{"compound": "HgTe", "space_group": "P63/mmc", "system": "under an applied pressure of 4 GPa", "method": "r2SCAN meta-GGA", "remark": "doubtful", "density of states N(E) averaged over approximately EF ± 0.2 eV [states/eV per atom]": 0.396}
{"compound": "Zn2In2GaGe", "space_group": "P1", "method": "HSE06 hybrid DFT", "remark": "doubtful: this method may have relaxed the cell to another structure than the given one", "density of states N(E) averaged over approximately EF ± 0.2 eV [states/eV per atom]": 0.307}
{"compound": "Mn3CoNi4", "space_group": "P4/mmm", "system": "-3% biaxial strain in the (001) plane", "method": "DFT (PBEsol)", "density of states N(E) averaged over approximately EF ± 0.2 eV [states/eV per atom]": 1.379, "spin polarisation near the Fermi level [%]": 5.53, "largest single-site spin moment (m_max) [Bohr magnetons]": 1.669, "average of the two in-plane principal stresses (tension taken as positive) [GPa]": -9.510}
{"compound": "Co4N", "space_group": "Pm-3m", "system": "+0.75% biaxial strain in the (001) plane", "method": "GAM", "density of states N(E) averaged over approximately EF ± 0.2 eV [states/eV per atom]": 1.326, "spin polarisation near the Fermi level [%]": -87.66, "largest single-site spin moment (m_max) [Bohr magnetons]": 2.024, "strain energy per atom [meV/atom]": 1.273, "average of the two in-plane principal stresses (tension taken as positive) [GPa]": 2.851, "expt.": "Co4N (Pm-3m): ordered moment 1.75 μB (film, for Co, 17 K, polarised neutron reflectivity at 0.5 T)"}
{"compound": "PdAgSn6", "space_group": "P-1", "method": "SOGGA", "density of states N(E) averaged over approximately EF ± 0.2 eV [states/eV per atom]": 0.425}
{"compound": "Cu3BiS4", "space_group": "P-43m", "method": "DFT-LDA", "density of states N(E) averaged over approximately EF ± 0.2 eV [states/eV per atom]": 0.606}
{"compound": "Ca6Al2O", "space_group": "Fm-3m", "method": "AM05", "density of states N(E) averaged over approximately EF ± 0.2 eV [states/eV per atom]": 1.073}
{"compound": "Rh3Co5", "space_group": "Pmm2", "method": "DFT (PBEsol)", "remark": "doubtful", "density of states N(E) averaged over approximately EF ± 0.2 eV [states/eV per atom]": 1.291}
{"compound": "Ta3Pd2PtIn3", "space_group": "P-62m", "method": "HISS", "density of states N(E) averaged over approximately EF ± 0.2 eV [states/eV per atom]": 0.221}
{"compound": "W4GeC2As", "space_group": "P-6m2", "method": "DFT (PBEsol)", "density of states N(E) averaged over approximately EF ± 0.2 eV [states/eV per atom]": 0.488}
{"compound": "MnCd2", "space_group": "P4/mmm", "method": "TM", "remark": "not the ground state", "density of states N(E) averaged over approximately EF ± 0.2 eV [states/eV per atom]": 0.591, "average electron speed at the Fermi level [10⁵ m/s]": 5.963, "spin polarisation near the Fermi level [%]": -40.89, "largest single-site spin moment (m_max) [Bohr magnetons]": 3.545}
{"compound": "UGeSe", "space_group": "I4/mmm", "system": "+1% [001] uniaxial strain", "method": "PBEsol+SOC", "remark": "doubtful", "density of states N(E) averaged over approximately EF ± 0.2 eV [states/eV per atom]": 1.456, "largest single-site spin moment (m_max) [Bohr magnetons]": 1.288, "maximum absolute local orbital moment [Bohr magnetons]": 1.800, "expt.": "unstrained UGeSe (UGeTe type, I4/mmm): ordered moment 0.3 μB (for U)"}
{"compound": "CrIr3Ru2", "space_group": "Amm2", "system": "-1.5% uniaxial strain along [010], other dimensions held", "method": "r2SCAN meta-GGA", "density of states N(E) averaged over approximately EF ± 0.2 eV [states/eV per atom]": 0.727, "strain energy per atom [meV/atom]": 6.795, "σ (uniaxial, tension positive) [GPa]": -10.66}
{"compound": "Mg3Cu4In", "space_group": "I4/mmm", "method": "HSE06 hybrid DFT", "density of states N(E) averaged over approximately EF ± 0.2 eV [states/eV per atom]": 0.196}
{"compound": "Ta2ReS4Se2", "space_group": "P3m1", "method": "r2SCAN+rVV10", "density of states N(E) averaged over approximately EF ± 0.2 eV [states/eV per atom]": 0.564, "largest single-site spin moment (m_max) [Bohr magnetons]": 0.602}
{"compound": "ScPt5Sb", "space_group": "P4/mmm", "system": "+3.6% [100] uniaxial strain", "method": "HISS+SOC", "density of states N(E) averaged over approximately EF ± 0.2 eV [states/eV per atom]": 0.098, "strain energy per atom [meV/atom]": 11.75, "σ (uniaxial, tension positive) [GPa]": 6.418}
{"compound": "AgTlVF6", "space_group": "F-43m", "system": "(111) biaxial strain, ε = -4.5%", "method": "r2SCAN meta-GGA", "remark": "doubtful: the run may have ended in a false, metastable or unconverged electronic or spin state", "density of states N(E) averaged over approximately EF ± 0.2 eV [states/eV per atom]": 0.912, "strain energy per atom [meV/atom]": 5.793}
{"compound": "MgY2Pd3", "space_group": "P4/mmm", "method": "r2SCAN+SOC", "remark": "doubtful: the k-mesh, or the interpolation on it, may be too coarse", "density of states N(E) averaged over approximately EF ± 0.2 eV [states/eV per atom]": 0.445}
{"compound": "Hf2CrMn", "space_group": "Fm-3m", "system": "-3% [111] uniaxial strain", "method": "DFT-LDA", "density of states N(E) averaged over approximately EF ± 0.2 eV [states/eV per atom]": 1.409, "average electron speed at the Fermi level [10⁵ m/s]": 3.384, "spin polarisation near the Fermi level [%]": -39.78, "largest single-site spin moment (m_max) [Bohr magnetons]": 1.328, "strain energy per atom [meV/atom]": 6.283, "σ (uniaxial, tension positive) [GPa]": -3.936}
{"compound": "OsAg2CuO4", "space_group": "P2/m", "method": "DFT (PBEsol)", "density of states N(E) averaged over approximately EF ± 0.2 eV [states/eV per atom]": 0.493}
{"compound": "VPt4Si5", "space_group": "P3m1", "method": "DFT (PBEsol)", "density of states N(E) averaged over approximately EF ± 0.2 eV [states/eV per atom]": 0.385}
{"compound": "Nb3Te", "space_group": "Pm-3n", "method": "r2SCAN meta-GGA", "density of states N(E) averaged over approximately EF ± 0.2 eV [states/eV per atom]": 0.493}
{"compound": "Ni3AuInBi", "space_group": "P-6m2", "method": "HISS+SOC", "density of states N(E) averaged over approximately EF ± 0.2 eV [states/eV per atom]": 0.306}
{"compound": "B2 NiMn", "space_group": "Pm-3m", "system": "+1% [001] uniaxial strain", "method": "PBEsol+SOC", "density of states N(E) averaged over approximately EF ± 0.2 eV [states/eV per atom]": 0.761, "largest single-site spin moment (m_max) [Bohr magnetons]": 3.418, "maximum absolute local orbital moment [Bohr magnetons]": 0.048}
{"compound": "Ni5Au2Sb", "space_group": "I4/mmm", "method": "DFT-LDA", "density of states N(E) averaged over approximately EF ± 0.2 eV [states/eV per atom]": 0.701}
{"compound": "ScC2", "space_group": "C2/c", "method": "r2SCAN+SOC", "density of states N(E) averaged over approximately EF ± 0.2 eV [states/eV per atom]": 0.253}
{"compound": "Ta6AlGaP", "space_group": "P-6", "method": "MS0", "density of states N(E) averaged over approximately EF ± 0.2 eV [states/eV per atom]": 0.517}
{"compound": "ZrTiSi", "space_group": "I4/mmm", "method": "BLYP", "density of states N(E) averaged over approximately EF ± 0.2 eV [states/eV per atom]": 0.953}
{"compound": "TaV5Rh2", "space_group": "P-4m2", "system": "(001) biaxial strain, ε = -1%", "method": "r2SCAN meta-GGA", "remark": "doubtful: the average over energy may be far from the value at the Fermi level itself, and can even change the other way", "density of states N(E) averaged over approximately EF ± 0.2 eV [states/eV per atom]": 0.710}
{"compound": "V2CrMo", "space_group": "P4/mmm", "method": "r2SCAN+rVV10", "density of states N(E) averaged over approximately EF ± 0.2 eV [states/eV per atom]": 0.872, "average electron speed at the Fermi level [10⁵ m/s]": 4.988}
{"compound": "Sc4Ru", "space_group": "I4/m", "method": "WC", "density of states N(E) averaged over approximately EF ± 0.2 eV [states/eV per atom]": 1.127}
{"compound": "A15 Mo3Al", "space_group": "Pm-3n", "system": "+2.25% equibiaxial strain in (111), other strain components zero", "method": "MGGAC", "remark": "doubtful: the average over energy may be far from the value at the Fermi level itself, and can even change the other way", "density of states N(E) averaged over approximately EF ± 0.2 eV [states/eV per atom]": 0.495}